Q: What does r2SCAN+rVV10 give for PdVSe4 in C2/m?
A: The mean Bader atomic volume of palladium is 15.3 Å³, the mean Bader atomic volume of vanadium is 10.0 Å³ and the mean Bader atomic volume of selenium is 24.5 Å³.

Q: What does r²SCAN give for FeCo2Ir in #123?
A: The density of states at the Fermi level with spin-orbit coupling is 0.69 per eV per atom and the cohesive energy per atom with spin-orbit coupling (SOC) is 5.09 eV atom⁻¹.

Q: What does r²SCAN give for Sc2CuZn in #63?
A: The atomic volume is 17.7 A^3/atom.

Task: estimate the r2SCAN+rVV10 result for Ga2S3 in Cmc21.
Answer: electron m* (∥ c) 0.47 m0, electron effective mass along a 0.61 m0 and electron effective mass along [010] 0.64 m0

Task: estimate the r²SCAN result for BaLa2Mg2In2 in R-3m.
Answer: ε_2^inter(0.5 eV) 28, ε_2^inter(0.75 eV) 32, ε_2^inter(1 eV) 32, ε_2^inter(1.25 eV) 29, ε_2^inter(1.5 eV) 31 and ε_2^inter(2 eV) 23

Task: estimate the r²SCAN result for Pd3Pt3Ga2 in #47.
Answer: electron occupation of the 4p subshell per gallium atom 2.0 and Ga 4p-band center vs. E_F (occupied states) -4.37 eV

Q: What does r²SCAN give for LiSrTa2O6(OH) in #40?
A: The bulk modulus of elasticity is 57.3 GPa.

Q: What does r²SCAN give for YMgPdPt in F-43m?
A: The unscreened Drude plasma frequency ħω_p is 6.06 eV, the energy of the lowest plasmon mode is 11.63 eV, the −ε′/ε″ (633 nm) is 1.1, the solar-weighted absorptance of an optically thick sample is 28 %, the luminous transmittance of a 10 nm thick film is 47 % and the average interband ε₂ between 800 and 2500 nm is 36.

Task: estimate the r2SCAN+U result for Ca3YMn4O12 in #6.
Answer: saturation magnetic polarisation J_s 0.72 T and spin polarization of the density of states at the Fermi level 100 %

Q: What does r²SCAN give for RbK2RuO4 in #82?
A: The formation enthalpy is -1.39 eV atom⁻¹.

Task: estimate the r²SCAN result for NbRhCuIn in #216.
Answer: electron occupation of the 5s subshell per indium atom 1.1, VBM-referenced center of mass of the occupied In 5s partial DOS -6.78 eV, electron occupation of the 5p subshell per indium atom 2.5 and VBM-referenced center of mass of the occupied In 5p partial DOS -3.27 eV

Q: What does r²SCAN give for CsNi(CN)2Br in #139?
A: The maximum sphere-projected spin moment is 1.60 Bohr magnetons.

Task: estimate the r2SCAN+rVV10 result for Cs2BaThSe4 in P2/m.
Answer: Bader partial charge averaged over Cs sites 0.78 e, Bader partial charge averaged over Ba sites 1.43 e, Bader partial charge averaged over Th sites 2.25 e and Bader partial charge averaged over Se sites -1.31 e

Q: What does r²SCAN give for La2Mg4CoPt in #38?
A: The electron occupation of the 5d subshell per lanthanum atom is 2.8, the La 5d-band center vs. E_F (occupied states) is -1.87 eV, the electron occupation of the 4f subshell per lanthanum atom is 0.2, the La 4f-band center vs. E_F (occupied states) is -1.47 eV, the electron occupation of the 3d subshell per cobalt atom is 7.9 and the Co 3d-band center vs. E_F (occupied states) is -2.14 eV.

Task: estimate the HSE result for cubic perovskite AgNiF3 in #221.
Answer: theoretical band gap E_g 3.62 eV

In experiments on CaAuIn2 (Cmcm), the volume is 23.29 Å³/atom (diffraction).
Task: estimate the r²SCAN result for CaAuIn2 in Cmcm.
Answer: atomic volume 23.6 A^3/atom

Q: What does r2SCAN+rVV10 give for Ba2AgBi3 in Pmm2?
A: The formation enthalpy is -0.71 eV atom⁻¹.

Task: estimate the r²SCAN result for Na3Y3NpS8 in #166.
Answer: E(VB) − E(VB−1) in the spin channel of the valence-band maximum 0.02 eV

Task: estimate the r²SCAN result for Ba4In2Am2O11 in #38.
Answer: mean Bader atomic volume of barium 24.3 Å³, mean Bader atomic volume of indium 14.2 Å³, mean Bader atomic volume of americium 15.3 Å³ and mean Bader atomic volume of oxygen 14.8 Å³

Q: What does r²SCAN give for SrAgSn3 in #63?
A: The ε_2^inter(3 eV) is 15 and the ε_2^inter(5 eV) is 4.4.

Q: What does HSE give for CsDyMnCl6 in #149 (remark: 4f levels left out)?
A: The theoretical E_g (direct) is 5.55 eV.

Q: What does r²SCAN give for Nb5C2 in #15?
A: The average interband ε₂ between 800 and 2500 nm is 46.

Q: What does r²SCAN give for Zr4InSi in P4/mcc?
A: The real permittivity ε′ at 633 nm is -2.3 and the Im(ε) at 633 nm is 19.

Task: estimate the r²SCAN result for BaSr4Co2N4 in #130.
Answer: electron occupation of the 5p subshell per barium atom 5.9, VBM-referenced center of mass of the occupied Ba 5p partial DOS -13.35 eV, electron occupation of the 3d subshell per cobalt atom 7.6, VBM-referenced center of mass of the occupied Co 3d partial DOS -1.71 eV, electron occupation of the 2p subshell per nitrogen atom 4.6 and VBM-referenced center of mass of the occupied N 2p partial DOS -2.16 eV

Task: estimate the r²SCAN result for KV5S8 in #8.
Answer: m_e* (DOS) 2.0 m0, CB effective density of states at room temperature 7.1e+19 cm⁻³, ΔE to next CB (same spin) 0.13 eV, spin splitting between the conduction band edges 0.23 eV, hole effective mass m_p* 1.9 m0 and hole density-of-states effective mass 1.7 m0

Q: What does r²SCAN give for Ni3B in #63?
A: The N(E_F) is 0.62 per eV per atom.

Q: What does r2SCAN+U give for CrVO4 in Imma?
A: The main component V_zz of the EFG tensor at Cr is 2.92 ×10²¹ V/m², the EFG asymmetry parameter η at the Cr site is 0.53, the magnitude of C_Q(Cr) is 10.6 MHz, the max. NQR freq. (Cr) is 5.53 MHz, the main component V_zz of the EFG tensor at V is -8.88 ×10²¹ V/m² and the EFG asymmetry parameter η at the V site is 0.32.

Task: estimate the r2SCAN+U result for Fe10OF19 in #38.
Answer: atomic volume 12.1 A^3/atom

Q: What does r²SCAN give for Sn-119 Moessbauer spectrometry of Y2Pt4Al3Sn in #115?
A: The Sn Mössbauer isomer shift with respect to CaSnO3 or SnO2 is 1.41 mm/s, the tin quadrupole splitting Δ is 0.19 mm/s, the main component V_zz of the EFG tensor at Sn is -2.27 ×10²¹ V/m² and the EFG asymmetry parameter η at the Sn site is 0.00.

Q: What does r²SCAN give for Zr5IrCu4 in P4/mmm?
A: The formation enthalpy is -0.28 eV atom⁻¹.

Q: What does r²SCAN give for Na2UHfN4 in #10?
A: The atomic volume is 13.7 A^3/atom.

Task: estimate the r²SCAN result for CaPd4In3 in P4/mmm.
Answer: modulus of rigidity (G) 32.1 GPa, Young's modulus E 87.5 GPa, Poisson ratio (ν) 0.36, theoretical density 9.21 g/cc, bulk modulus of elasticity 106 GPa and Ranganathan–Ostoja-Starzewski anisotropy index 1.1